DFT results

Q: What does LAK give for CuMg4Zn (I422, no. 97)?
A: The average DOS within approximately ±0.4 eV of the Fermi level is 0.323 states/eV per atom.

Q: What does DFT-r2SCAN give for Ag3AlSn2Sr6 (C2, no. 5) (uniaxial strain ε = +2% along [001])?
A: The average DOS within approximately ±0.4 eV of the Fermi level is 0.674 states/eV per atom, the energy relative to the unstrained structure is 1.784 meV per atom and the longitudinal stress in uniaxial tension (+) or compression (−) is 0.710 GPa.

Q: What does DFT-r2SCAN give for Au9HfTi2 (P-3m1, no. 164)?
A: The average DOS within approximately ±0.4 eV of the Fermi level is 0.879 states/eV per atom, the near-E_F spin polarization is 30.84 %, the maximum atom-resolved spin moment is 1.508 μB and the energy of mixing ΔE_mix (reference states: TiAu3 and HfAu3, both in space group Pm-3m) is -4.136 meV per atom.

Q: What does DFT-PBEsol give for Al2Fe2GaZn (Amm2, no. 38) (remark: doubtful: the average over energy may be far from the value at the Fermi level itself, and can even change the other way)?
A: The average DOS within approximately ±0.4 eV of the Fermi level is 0.746 states/eV per atom.

Task: estimate the DFT-r2SCAN result for Sc6SiSn2Te3 (C2/m, no. 12).
Answer: average DOS within approximately ±0.4 eV of the Fermi level 0.241 states/eV per atom, largest normal-mode wavenumber at the simulation cell's Brillouin-zone center 293.7 cm^-1 and energy of mixing ΔE_mix (reference states: Sc2SiTe and Sc2SnTe, both in space group R-3m) 7.075 meV per atom

Task: estimate the DFT-PBEsol result for Ca4Ga2NiPt3 (Cm, no. 8).
Answer: average DOS within approximately ±0.4 eV of the Fermi level 0.474 states/eV per atom, Hill shear modulus 36.34 GPa, Young's modulus E in the Hill approximation 95.21 GPa, largest normal-mode wavenumber at the simulation cell's Brillouin-zone center 242.5 cm^-1, energy of mixing ΔE_mix (reference states: Ca2Ni2Ga and Ca2Pt2Ga, both in space group Immm) -5.678 meV per atom and Poisson's ratio ν_H in the Hill approximation 0.310

Task: estimate the DFT-PBEsol result for SSeTi (Pnma, no. 62).
Answer: average DOS within approximately ±0.4 eV of the Fermi level 0.268 states/eV per atom

Task: estimate the DFT-PBEsol result for VMo (Pm-3m) (1 + 1 superlattice).
Answer: average DOS within approximately ±0.4 eV of the Fermi level 0.815 states/eV per atom, Hill shear modulus 75.67 GPa, Young's modulus E in the Hill approximation 205.7 GPa, intraband plasma frequency ω_p (isotropic average) 8.027 eV, directionally averaged resistivity–mean free path product 5.964 10⁻¹⁶ Ω m² and Poisson's ratio ν_H in the Hill approximation 0.359

Q: What does PBEsol+SOC give for FeNiY2 (P4/mmm, no. 123)?
A: The average DOS within approximately ±0.4 eV of the Fermi level is 1.149 states/eV per atom, the maximum atom-resolved spin moment is 2.179 μB and the largest orbital moment magnitude on any atom is 0.090 μB.

Q: What does DFT (LDA) give for MgMoS4 (P2/c, no. 13)?
A: The average DOS within approximately ±0.4 eV of the Fermi level is 0.281 states/eV per atom.

Task: estimate the HSE03 result for Ge7Pd5 (I4mm, no. 107).
Answer: average DOS within approximately ±0.4 eV of the Fermi level 0.319 states/eV per atom

Task: estimate the AM05 result for NbSi4Ti4V (P4/m, no. 83).
Answer: average DOS within approximately ±0.4 eV of the Fermi level 0.560 states/eV per atom and energy of mixing ΔE_mix (reference states: Ti2NbSi2 and Ti2VSi2, both in space group P4/mbm) 6.982 meV per atom

Q: What does DFT-r2SCAN give for CaZn2SiGe (Cmcm)?
A: The average DOS within approximately ±0.4 eV of the Fermi level is 0.211 states/eV per atom and the largest normal-mode wavenumber at the simulation cell's Brillouin-zone center is 377.8 cm^-1.

Q: What does optB86b-vdW give for NbO12Y6 (R-3, no. 148)?
A: The average DOS within approximately ±0.4 eV of the Fermi level is 0.610 states/eV per atom.

Q: What does DFT-r2SCAN give for AuCo2Fe2Ti (Imm2, no. 44) (remark: doubtful)?
A: The average DOS within approximately ±0.4 eV of the Fermi level is 0.646 states/eV per atom, the near-E_F spin polarization is -42.09 %, the largest normal-mode wavenumber at the simulation cell's Brillouin-zone center is 331.9 cm^-1, the maximum atom-resolved spin moment is 2.795 μB and the energy of mixing ΔE_mix (reference states: TiCo4Au and TiFe4Au, both in space group F-43m) is -49.99 meV per atom.

Task: estimate the HISS+SOC result for C2GeTi3 MAX phase (under biaxial strain of -1.6% in the (0001) plane).
Answer: average DOS within approximately ±0.4 eV of the Fermi level 0.249 states/eV per atom

Q: What does DFT-r2SCAN give for TiAl5 (P6322)?
A: The average DOS within approximately ±0.4 eV of the Fermi level is 0.490 states/eV per atom, the near-E_F spin polarization is -20.06 % and the maximum atom-resolved spin moment is 0.966 μB.

Task: estimate the vdW-DF2 result for TiNiPd2 (P4/mmm).
Answer: average DOS within approximately ±0.4 eV of the Fermi level 1.134 states/eV per atom and energy of mixing ΔE_mix (reference states: TiNi3 and TiPd3, both in space group Pm-3m) 34.99 meV per atom

Q: What does r2SCAN+D3(BJ) give for Ag2LaPt2 (Fmmm, no. 69)?
A: The average DOS within approximately ±0.4 eV of the Fermi level is 0.357 states/eV per atom.

Q: What does DFT-HSE06 give for ZnZr2 (C2/m, no. 12)?
A: The average DOS within approximately ±0.4 eV of the Fermi level is 0.663 states/eV per atom.

Q: What does DFT-r2SCAN give for CrFe2NSc (P4/mmm, no. 123)?
A: The average DOS within approximately ±0.4 eV of the Fermi level is 0.560 states/eV per atom, the near-E_F spin polarization is -1.98 %, the largest normal-mode wavenumber at the simulation cell's Brillouin-zone center is 635.8 cm^-1 and the maximum atom-resolved spin moment is 2.164 μB.

Task: estimate the DFT-PBEsol result for P2ScZr (C2/m, no. 12).
Answer: average DOS within approximately ±0.4 eV of the Fermi level 0.362 states/eV per atom and largest normal-mode wavenumber at the simulation cell's Brillouin-zone center 354.3 cm^-1

Task: estimate the WC result for AgAu2MnS4 (I-42m, no. 121).
Answer: average DOS within approximately ±0.4 eV of the Fermi level 0.462 states/eV per atom, near-E_F spin polarization 48.10 % and maximum atom-resolved spin moment 2.092 μB

Q: What does SCAN give for cubic SRO?
A: The average DOS within approximately ±0.4 eV of the Fermi level is 0.260 states/eV per atom, the near-E_F spin polarization is -73.30 % and the maximum atom-resolved spin moment is 1.384 μB.
Experiment gives SrRuO3 (Pnma) an ordered moment of 1.4 μB (for Ru, at a low temperature, by neutron diffraction, on a powder).

Q: What does DFT-PBEsol give for Ti2CuAl8 (P4/mmm)?
A: The average DOS within approximately ±0.4 eV of the Fermi level is 0.504 states/eV per atom, the Hill shear modulus is 58.73 GPa, the Young's modulus E in the Hill approximation is 149.4 GPa, the C11 is 192.2 GPa, the C12 is 49.02 GPa and the C13 is 84.03 GPa.

Task: estimate the DFT-PBEsol result for CrRh2Sn (I4/mmm, no. 139) (+2% axial strain along [110] at fixed cross-section).
Answer: average DOS within approximately ±0.4 eV of the Fermi level 0.593 states/eV per atom, largest normal-mode wavenumber at the simulation cell's Brillouin-zone center 244.4 cm^-1, maximum atom-resolved spin moment 2.771 μB, energy relative to the unstrained structure 6.059 meV per atom and longitudinal stress in uniaxial tension (+) or compression (−) 6.231 GPa

Task: estimate the SOGGA result for ScAgSn (Imm2) (on the lattice of ScAgGa).
Answer: average DOS within approximately ±0.4 eV of the Fermi level 0.524 states/eV per atom

Q: What does GAM give for AuCu2Ir6Ta3 (Immm, no. 71)?
A: The average DOS within approximately ±0.4 eV of the Fermi level is 0.597 states/eV per atom and the energy of mixing ΔE_mix (reference states: TaIr2Cu and TaIr2Au, both in space group I4/mmm) is 2.740 meV per atom.

Q: What does GAM give for Au6Hg2Pt3Zn (Cmm2, no. 35) (under biaxial strain of -1% in the (100) plane)?
A: The average DOS within approximately ±0.4 eV of the Fermi level is 0.325 states/eV per atom and the mean in-plane stress (negative in compression) is -0.915 GPa.

Task: estimate the HSE03 result for NbRu2Pt (C2/m).
Answer: average DOS within approximately ±0.4 eV of the Fermi level 0.517 states/eV per atom

Task: estimate the DFT-HSE06 result for Mo3N6NbTi2 (R3, no. 146).
Answer: average DOS within approximately ±0.4 eV of the Fermi level 0.277 states/eV per atom

Task: estimate the HSE03 result for LaNiO2 (P4/mmm).
Answer: average DOS within approximately ±0.4 eV of the Fermi level 0.075 states/eV per atom, near-E_F spin polarization 56.93 % and maximum atom-resolved spin moment 1.012 μB